- NaKCs2OI2 [Immm, #71]: B3LYP+SOC theoretical minimum direct energy gap 3.142 eV
- Ga6InAs5Sb2 [Imm2, #44], +1% (001) biaxial strain: DFT-PBEsol strain energy 1.460 meV per atom, half-trace of the in-plane stress tensor (compression negative) 0.923 GPa
- NiCu2 [P-3m1], +0.75% uniaxial strain along [11-20]: OFR2 average volume per atom 11.0 Å^3/atom
- Al3MoTi2 [Cmmm, #65]: PET-MAD-S 1.6 (machine-learned potential) K0 121 GPa
- LuY2K3Te6 [C2/m, #12]: hybrid DFT (HSE06) speed of sound (longitudinal, polycrystalline) 3.349 km s⁻¹, polycrystalline transverse sound velocity 1.958 km s⁻¹, Debye temperature (elastic) 197.0 K
- AlScN2 [C2/m, #12]: hybrid DFT (HSE06) theoretical E_gap 2.69 eV
- Al4ZrSc [F-43m, #216]: r²SCAN-L average volume per atom 17.5 Å^3/atom
- Li4Se3S [P3m1], +5.4% shear strain between [0001] and [11-20]: DFT (LDA) theoretical minimum direct energy gap 0.307 eV
- Zn3Mg4O7 [I4/mmm, #139], -3% (001) biaxial strain: rigid-ion Morse (force field) average volume per atom 9.0 Å^3/atom
- Co2LuGe2 [I4/mmm, #139]: DFT-PBEsol ρ 9.819 g/cm3, mean distance to the closest neighbouring atom 2.435 Å, a 3.861 Å, unit-cell parameter c 9.942 Å, average distance from the Lu site to its 22 nearest neighbors 3.276 Å
- MoP [Cmcm]: hybrid DFT (HSE06) average volume per atom 13.7 Å^3/atom; vs experiment: MoP (P-6m2): volume 14.35 Å³/atom (diffraction)
- AuAgCuNa3C6 [Cm, #8]: PBEsol+SOC (remark: doubtful: it includes the strain energy of another functional's geometry) formation energy from the elements 0.41 eV atom⁻¹
- GaInSTe2 [Cc, #9], -1.5% (001) biaxial strain: PET-OMat-S (machine-learned potential) average volume per atom 32.1 Å^3/atom
- AuCsH3 [I4/mmm, #139]: optPBE-vdW formation energy from the elements -0.23 eV atom⁻¹
- LaCaNaBr6 [P3, #143]: GAM relative permittivity εr (electronic contribution, averaged over directions) 4.237, direction-averaged n(0) 2.058, linear birefringence (e-ray index minus o-ray index) 0.059
- Ga2SrH2 [P-3m1, #164]: HSEsol average volume per atom 15.1 Å^3/atom; vs experiment: volume 15.71 Å³/atom (diffraction)
- Zn2YGe [P4/mmm, #123], +2.4% biaxial strain parallel to (001), zero out-of-plane strain: PET-OMAD-S (machine-learned potential) strain energy 12.49 meV per atom, half-trace of the in-plane stress tensor (compression negative) 4.356 GPa
- BiSbIn2O6 [R3]: DFT (LDA) me* 1.22 m0
- Ru4GeSi [P4/mmm, #123]: HISS theoretical E_gap 0.00 eV
- Cd3MgS4 [P3m1, #156], +3% uniaxial deformation along [0001]: hybrid DFT (HSE06) average volume per atom 25.1 Å^3/atom
- LaAuZn2Sn [I4mm]: HISS (remark: without LO-TO splitting) highest optical phonon frequency at Γ 177 cm^-1
- In2Ir2YMg [P-3m1, #164]: DFT-PBEsol (remark: without LO-TO splitting) highest optical phonon frequency at Γ 268 cm^-1
- AlAsO4 (aluminum orthoarsenate) [Cmmm, #65]: vdW-DF-cx hole eff. mass (directional harmonic avg.) 1.236 m0
- K2GeCl6 [I4/m, #87], [100], [001] shear strain component = +3%: hybrid DFT (HSE06) theoretical minimum direct energy gap 3.354 eV